First-principles data

Crystal	Symmetry	Case	Theory	Remark	Result	measured
cubic caesium cadmium bromide (110) surface	-	-	r2SCAN+rVV10	-	γ$_{surf}$ 0.3 J m⁻²	-
O$_6$V$_2$W	Pbcn	-	r2SCAN+U with independent particles and r2SCAN+U's gap	-	IPA optical dielectric constant 8.20; α at λ = 589 nm 13.84 per μm; maximum theoretical power conversion efficiency (PCE) of a solar absorber layer 30 nm thick 1.1 %	-
Ba$_9$Mn$_7$O$_{21}$	R-3c	-	r²SCAN	-	mass density 6.01 g/cm³; energy above the convex hull of competing phases 1 meV/atom; cohesive energy of the solid 5.36 eV atom⁻¹	-
SbSr$_8$Ti	P4/nmm	-	r²SCAN	-	V/N 49 Å³/atom	-
Ba$_3$Ge$_2$La$_2$S$_4$	R-3m	-	r2SCAN+rVV10	-	modulus of rigidity (G) 28 GPa; E-modulus 72 GPa	-
magnesium tungsten oxide	P-1	-	r2SCANh	without LO-TO splitting	highest-frequency Γ mode without LO–TO splitting 987 cm⁻¹	MgWO4 (P2/c): highest zone-centre phonon 917 cm⁻¹ (Raman spectroscopy)
Tl2BaO4	I4/m	-	r2SCANh	-	ε$_{inf}$ 3.92; frequency of the softest optical mode at the Brillouin-zone center 23 cm⁻¹; frequency of the highest optical mode at the Γ point (LO–TO splitting included) 640 cm⁻¹	-
GeSrZn$_4$	P-6m2	-	r²SCAN	-	total magnetic moment per atom 0.0 Bohr magnetons per atom	-
N$_6$Ti$_2$Zn$_3$Zr	Pna2$_1$	-	r2SCANh	-	low-frequency dielectric constant 14	-
CeTa3Se6	P6322, hexagonal	temperature: 300	Boltzmann equation in r2SCAN	-	mean phonon Γ/ω (r2SCAN, 300 K) 0.5 %; relative coherence contribution to the lattice thermal conductivity at 300 K (BTE, r2SCAN) 1.96 %	-
Cr$_2$Mg$_2$O$_{14}$P$_3$V	P1	-	r2SCAN+U	the magnetic order is undecided	largest atomic magnetic moment 2.30 μB; saturation magnetization 0.00 T; min(E$_{non}$-FM) − E$_{FM}$ -22 meV per magnetic atom	-
MgAl4Te7	P1	-	HSEsol	without LO-TO splitting	highest-frequency Γ mode without LO–TO splitting 356 cm⁻¹	-